Computed values

## Ag2Te in P212121
SOGGA results
volume per atom: 21.6 Å³/atom
expt.: Ag2Te (P21/c): volume = 22.61 Å³/atom (diffraction)

## Te2Se in P63mc, pressure: 3 GPa
BEEF-vdW results
volume per atom: 29.3 Å³/atom

## CsAlSeS in Ama2, -0.5% uniaxial strain along [001]
HSE06 results
volume per atom: 37.0 Å³/atom

## MgSr5O6 in C2/m, (100) in-plane biaxial strain of +1%
r2SCAN results
volume per atom: 16.1 Å³/atom

## Al2Cu in Cmcm
BEEF-vdW results
volume per atom: 14.8 Å³/atom
expt.: Al2Cu (I4/mcm): volume = 14.96 Å³/atom (diffraction)

## Mg6SSe2Te3 in Pm, +1.2% biaxial strain in the (100) plane
LDA results
volume per atom: 28.8 Å³/atom

## FeLaO3 in Imma
r2SCAN results
remark: doubtful
volume per atom: 12.2 Å³/atom
expt.: FeLaO3 (Pnma): volume = 12.14 Å³/atom (275 K, diffraction)

## Zn2Ru3Si in P2/m
r²SCAN+SOC results
volume per atom: 13.0 Å³/atom

## Au2Tl2Se3S in Amm2
HSE06 results
volume per atom: 27.8 Å³/atom

## HfCdO3 in Cmcm
PBEsol results
volume per atom: 12.1 Å³/atom

## SnSiO4 in Cmmm, pressure: 5 GPa
PBEsol results
volume per atom: 9.8 Å³/atom

## SnCeO4 in P4/mmm, (001) in-plane biaxial strain of -1.5%
r²SCAN+D3(BJ)-ATM results
volume per atom: 11.9 Å³/atom

## BeZn3Hg2S5Se in Cm
PBEsol results
volume per atom: 20.6 Å³/atom

## Zn2SrO3 in Immm
LDA results
volume per atom: 11.8 Å³/atom

## Al3Ni2Pt2Co4Si in Fmm2
PET-OMat-S (machine-learned potential) results
volume per atom: 14.1 Å³/atom

## In4AsSb3 in P3m1
PBEsol results
volume per atom: 33.0 Å³/atom